An atomically thin sheet of vanadium(IV) sulfide (+0.75% in-plane uniaxial strain perpendicular to the shortest lattice vector) was studied in revPBE (remark: without LO-TO splitting), where its highest optical phonon frequency at Γ equals 414 cm⁻¹.
Within DFT (PBE), titania (space group P4<sub>2</sub>/mnm) (at the lattice parameters of GeO<sub>2</sub>) (remark: without LO-TO splitting) is found to have a highest optical phonon frequency at Γ of 880 cm⁻¹. In experiments on unstrained TiO2 (rutile, P42/mnm), the highest zone-centre phonon is 826 cm⁻¹ (Raman).
silicon dioxide (space group P3<sub>1</sub>21) was studied in DFT (LDA) (remark: without LO-TO splitting), where its highest optical phonon frequency at Γ equals 1145 cm⁻¹. Measurements on SiO2 (P3121) find a highest zone-centre phonon of 1157 cm⁻¹ (1.5 K, infrared reflectivity fit).
Ti<sub>2</sub>SnO<sub>6</sub> (space group C222) was studied in rigid-ion Morse (force field) (remark: without LO-TO splitting), where its highest optical phonon frequency at Γ equals 947 cm⁻¹.
tetragonal zirconium oxide was studied in PET-OMat-S (machine-learned potential) (remark: without LO-TO splitting), where its highest optical phonon frequency at Γ equals 621 cm⁻¹. In experiments on it, the highest zone-centre phonon is 648 cm⁻¹ (tetragonal, powder, Raman spectroscopy).
Within SevenNet-l3i5 (machine-learned potential), Cs<sub>2</sub>RbF<sub>3</sub> (space group I4/mmm) (remark: without LO-TO splitting) is found to have a highest optical phonon frequency at Γ of 190 cm⁻¹.
TiPt<sub>3</sub>Al<sub>8</sub> (space group C222) was studied in EAM (force field) (remark: doubtful: it relaxed to a cell whose proportions differ from the given one's by over 8%; without LO-TO splitting), where its highest optical phonon frequency at Γ equals 309 cm⁻¹.
cubic perovskite BaMoO3 (space group Pm-3m) (at 4 GPa) was studied in DFT (PBEsol) (remark: without LO-TO splitting), where its highest optical phonon frequency at Γ equals 592 cm⁻¹.